Computed values

PBE+D3(BJ) gives Mo2S3Te (P3m1) a computed direct band gap of 0.965 eV.
r2SCAN gives Sc4YN5 (No. 139) a computed direct band gap of 0.425 eV.
When GaInO3 (β-Ga2O3 type, C2/m) at ambient pressure is measured, the band gap is 3.3 eV (approximate). PBEsol predicts that GaInO3 (No. 12) (at 4 GPa) has a computed direct band gap of 1.501 eV.
HSE06 predicts that ordered Sc0.5Al0.5N (No. 160) has a computed direct band gap of 4.416 eV.
PBE gives a two-dimensional (2D) nanosheet of BiSbTe3 (+3% biaxial strain in its plane) a computed direct band gap of 0.992 eV.
GW (G0W0 from PBE) predicts that HfGeO4 (Cmmm) has a computed direct band gap of 3.026 eV.
PBEsol predicts that GeSiO4 (P21/c) has a computed direct band gap of 2.754 eV.
Experiment gives BN (hexagonal (layered), P63/mmc) a smallest direct gap of 6.42 eV (film, 300 K, photocurrent excitation spectroscopy). HSE06 predicts that BN (No. 216) (-1.5% uniaxial strain along [111]) has a computed direct band gap of 10.41 eV.
PBEsol gives Ge (No. 96) (+2.4% uniaxial strain along [110]) (remark: doubtful: the k-points may have missed a band edge, or a crossing of bands) a computed direct band gap of 0.313 eV.
In experiments on SnSe2 (P-3m1), the smallest direct gap is 1.62 eV (optical measurement). HSE06 predicts that CdI2-type SnSe2 has a computed direct band gap of 1.568 eV.
PBEsol predicts that BaCaHf2O6 (No. 25) (at 6 GPa) has a computed direct band gap of 3.757 eV.
LDA gives ordered ZnSe0.875Te0.125 (No. 160) (-1.5% uniaxial strain along [0001]) a computed direct band gap of 0.534 eV.